First-principles data

We ran optB88-vdW on ZrPdSn [F-43m] and found that its theoretical minimum direct band gap is 0.997 eV.

We ran HSE03 on HfPtSe4 [P2/m] (+1.5% uniaxial strain along [001]) and found that its theoretical minimum direct band gap is 1.042 eV.

We ran PBE0@PBE on WSSe [P-6m2] (+1.5% biaxial strain in the (0001) plane) and found that its theoretical minimum direct band gap is 2.420 eV. Measurements on WSSe (alloy, P63/mmc) find an optical gap of 1.77 eV (1 layer, micro-photoluminescence peak).

We ran PW91 on Mg3Zn5O8 [Pm] and found that its theoretical minimum direct band gap is 1.523 eV.

When Zn4SSeTe2 [P3m1] is calculated with GW (G0W0 from PBEsol), the theoretical minimum direct band gap is 1.178 eV.

When GeSiO4 [I-4m2] is calculated with HSE06@PBE, the theoretical minimum direct band gap is 6.065 eV.

When LaNbO4 [P21] is calculated with PBEsol, the theoretical minimum direct band gap is 3.519 eV. Experimentally, LaNbO4 (monoclinic fergusonite, C2/c) has a band gap of 4.35 eV (powder, UV-vis diffuse reflectance).

When Ba2BiTaO6 [Pmm2] (+3% biaxial strain in the (001) plane) is calculated with PBE, the theoretical minimum direct band gap is 2.369 eV. In experiments on Ba2BiTaO6 (R-3), the band gap is 3.2 eV (film, 40 nm, optical absorption).

We ran HSE06 on AlSbO4 [P3221] and found that its theoretical minimum direct band gap is 4.492 eV.

We ran PBE on InGaO3 [Cm] (+2.25% shear strain between [010] and [100]) and found that its theoretical minimum direct band gap is 1.098 eV. As measured, unstrained InGaO3 (β-Ga2O3 type, C2/m) has a band gap of 3.3 eV (approximate).

We ran HSE06@PBE on Ga5AlSb6 [P31m] and found that its theoretical minimum direct band gap is 0.708 eV.

When K2NaCl3 [P-3m1] is calculated with GW (G0W0 from LDA), the theoretical minimum direct band gap is 8.042 eV.